With PBE+U, we obtain for Na3LiNiO3 (Cc) a volume of 14 Å³ per atom. Calculations on InGa3N3As (P3m1) with AM05 yield a volume of 15 Å³ per atom. With DFT (PBEsol), we obtain for In5GaAl2N8 (Cm) ((001) in-plane biaxial strain of -3.6%) a volume of 13 Å³ per atom. With MEAM (force field), we obtain for MnFe2 (Fmmm) a volume of 12 Å³ per atom. With DFT (PBEsol), we obtain for Pb2SeTe (R-3m) a volume of 31 Å³ per atom. Calculations on paraelectric LiNbO3 (R-3c) with PET-OMat-S (machine-learned potential) yield a volume of 11 Å³ per atom. As measured, it has a volume of 10.29 Å³/atom (diffraction). Calculations on LaRu3Pb2 (P6/mmm) (at 3 GPa) with PET-OMat-S (machine-learned potential) yield a volume of 21 Å³ per atom. With PET-OMat-S (machine-learned potential), we obtain for Zn4S2SeTe (P1) (P1 order with 58% unlike pairs) a volume of 23 Å³ per atom.